{"compound": "Ba3WS6 (barium tungsten sulfide)", "space_group": "#225", "system": "at 6 GPa", "method": "B3LYP", "theoretical Eg^dir [eV]": 1.129}
{"compound": "Pb2ZrSnO6 (lead zirconium tin oxide)", "space_group": "#8", "method": "hybrid DFT (HSE06)", "theoretical Eg^dir [eV]": 3.541}
{"compound": "InGaAlP3 (indium gallium aluminum phosphide)", "space_group": "#156", "system": "+1.5% biaxial strain in the (11-20) plane", "method": "HSE06@PBE", "theoretical Eg^dir [eV]": 1.855}
{"compound": "ordered Ge0.5Si0.5O2", "space_group": "#65", "method": "GW (G0W0@PBE)", "theoretical Eg^dir [eV]": 4.717}
{"compound": "HfSn3S8 (hafnium tin sulfide)", "space_group": "#166", "method": "PBE0@PBE", "theoretical Eg^dir [eV]": 2.300}
{"compound": "B2AsSb", "space_group": "#156", "system": "-2.4% biaxial strain in the (0001) plane, other dimensions held", "method": "DFT-PBEsol", "theoretical Eg^dir [eV]": 1.499}
{"compound": "ordered BiBr0.5I0.5Cl2", "system": "ultrathin sheet", "method": "HSE06@PBE", "theoretical Eg^dir [eV]": 3.982}
{"compound": "Sn2S3Se", "space_group": "Imm2", "system": "+2.4% uniaxial strain along [100], other dimensions held", "method": "DFT (LDA)", "theoretical Eg^dir [eV]": 0.782}
{"compound": "PbSi2C3", "space_group": "#156", "method": "GW (G0W0@LDA)", "theoretical Eg^dir [eV]": 1.841}
{"compound": "CaMgCl4 (calcium magnesium chloride)", "space_group": "#12", "system": "+1% uniaxial strain along [010]", "method": "r2SCAN0", "theoretical Eg^dir [eV]": 7.575}
{"compound": "Zn2ScAl3O8 (zinc scandium aluminum oxide)", "space_group": "#8", "method": "revPBE", "theoretical Eg^dir [eV]": 3.016}
{"compound": "ordered AlSe0.5S0.5", "system": "ultrathin sheet, +0.75% biaxial strain in its plane", "method": "DFT-PBEsol", "theoretical Eg^dir [eV]": 2.593}
{"compound": "ScNbN2Br2", "system": "sheet", "method": "hybrid DFT (HSE06)", "theoretical Eg^dir [eV]": 1.644}
{"compound": "NaAgB2Se4", "space_group": "#97", "system": "at 2 GPa", "method": "WC", "theoretical Eg^dir [eV]": 0.948}
{"compound": "rocksalt CsBr", "system": "-4.5% biaxial strain in the (001) plane, other dimensions held", "method": "GW (G0W0@LDA)", "theoretical Eg^dir [eV]": 6.657, "lab value": "unstrained CsBr (Pm-3m): band gap = 7.3 eV"}
{"compound": "ordered Ga0.5Al0.5Sb", "space_group": "#160", "method": "DFT (LDA)", "theoretical Eg^dir [eV]": 0.307}
{"compound": "ordered GaP0.5As0.5", "space_group": "#115", "method": "DFT-PBE", "theoretical Eg^dir [eV]": 0.778, "lab value": "GaP0.5As0.5 (alloy, F-43m): smallest direct gap = 2.04 eV (polycrystal, 1e+17 carriers per cm³, 300 K, electroreflectance)"}
{"compound": "TiGeO4", "space_group": "#65", "method": "HSEsol", "theoretical Eg^dir [eV]": 2.838}
{"compound": "BaTiO3", "space_group": "Pm-3m", "system": "on the lattice of BaSnO3", "method": "HSEsol", "theoretical Eg^dir [eV]": 2.983, "lab value": "unstrained BaTiO3 (Pm-3m): band gap = 3.41 eV (thermal gap from high-temperature equilibrium conductivity (above 600 C), conductivity minimum vs PO2)"}
{"compound": "CaTiO3 (calcium titanium oxide)", "space_group": "#221", "method": "GW (G0W0@PBE)", "theoretical Eg^dir [eV]": 3.834, "lab value": "CaTiO3 (orthorhombic perovskite, Pnma): smallest direct gap = 3.5 eV (Gamma-Gamma, approximate)"}
{"compound": "TiGe (titanium germanide)", "space_group": "#216", "system": "on the lattice of SnGe", "method": "hybrid DFT (HSE06)", "theoretical Eg^dir [eV]": 0.945}
{"compound": "Ge5Si9", "space_group": "#8", "method": "HSE06@PBE", "theoretical Eg^dir [eV]": 1.536}
{"compound": "zinc-blende AlAs", "space_group": "F-43m", "system": "-2% biaxial strain in the (001) plane", "method": "WC", "theoretical Eg^dir [eV]": 1.838, "lab value": "unstrained AlAs (zincblende, F-43m): smallest direct gap = 2.95 eV (300 K)"}
{"compound": "CaZnHf2O6 (calcium zinc hafnium oxide)", "space_group": "#123", "method": "hybrid DFT (HSE06)", "theoretical Eg^dir [eV]": 1.696}
{"compound": "orthorhombic SiS2", "space_group": "#72", "system": "+2.4% biaxial strain in the (001) plane, other dimensions held", "method": "HSE06@PBE", "theoretical Eg^dir [eV]": 4.187}
{"compound": "ferroselite (FeSe2)", "system": "-1% biaxial strain in the (010) plane", "method": "GW (G0W0@PBE)", "theoretical Eg^dir [eV]": 0.864}
{"compound": "BiSbO4", "space_group": "#65", "system": "at 8 GPa", "method": "DFT-PBE", "theoretical Eg^dir [eV]": 1.923}
{"compound": "tetragonal PbTiO3", "method": "r2SCANh", "theoretical Eg^dir [eV]": 3.381}
{"compound": "rutile SnO2", "space_group": "#136", "method": "PBE0@PBE", "theoretical Eg^dir [eV]": 3.059, "lab value": "band gap = 3.6 eV (300 K, optical)"}
{"compound": "Li4TiO4 (lithium titanium oxide)", "space_group": "#63", "system": "+0.5% uniaxial strain along [001]", "method": "PBE+U", "theoretical Eg^dir [eV]": 5.036}
{"compound": "Cu3TeS3Cl", "space_group": "#160", "system": "+0.5% biaxial strain in the (11-20) plane", "method": "HSEsol", "theoretical Eg^dir [eV]": 1.926}
{"compound": "P4S5", "space_group": "#11", "system": "at 3 GPa", "method": "GLLB-SC", "theoretical Eg^dir [eV]": 3.345}